Simulation summary

We ran SevenNet-l3i5 (machine-learned potential) on Ba2SnO4 in Fddd and found that its bulk modulus is 63 GPa. When trigonal yttrium scandium indium nitride (YScInN₃) in P3m1 is calculated with DFT (PBEsol), the bulk modulus is 185 GPa. When triclinic CuAg₃In₂ intermetallic in P1 is calculated with DFT (PBEsol), the bulk modulus is 100 GPa. We ran DFT (LDA) on trigonal Cs1 Ga1 H1 Sb1 in P3m1 and found that its bulk modulus is 31 GPa. When tetragonal Ti₅W₃ intermetallic in P4/mmm is calculated with DFT (PBEsol), the bulk modulus is 161 GPa. We ran DFT (PBEsol) on tetragonal TiAu₂Zn intermetallic in P4/mmm and found that its bulk modulus is 151 GPa. We ran DFT (PBEsol) on cubic potassium rubidium iridium hydride (K₂RbIrH₆) in Fm3̄m and found that its bulk modulus is 28 GPa. We ran PET-OMAD-S (machine-learned potential) on half-Heusler LiAlGe and found that its bulk modulus is 58 GPa. When Ag2InGaO4 in P-6m2 is calculated with DFT (PBEsol), the bulk modulus is 136 GPa. When monoclinic barium molybdenum oxide (BaMoO₄) in P2₁/m is calculated with PET-OMAD-S (machine-learned potential), the bulk modulus is 37 GPa. Experiment gives BaMoO4 (scheelite, I41/a) a bulk modulus of 56 GPa (high-pressure synchrotron powder X-ray diffraction). We ran MACE-MPA-0 (machine-learned potential) on monoclinic zinc cadmium oxide (ZnCdO₄) in P2₁/c and found that its bulk modulus is 126 GPa. When Ag2Pt3Zn in P4/mmm is calculated with hybrid DFT (HSE06), the bulk modulus is 166 GPa.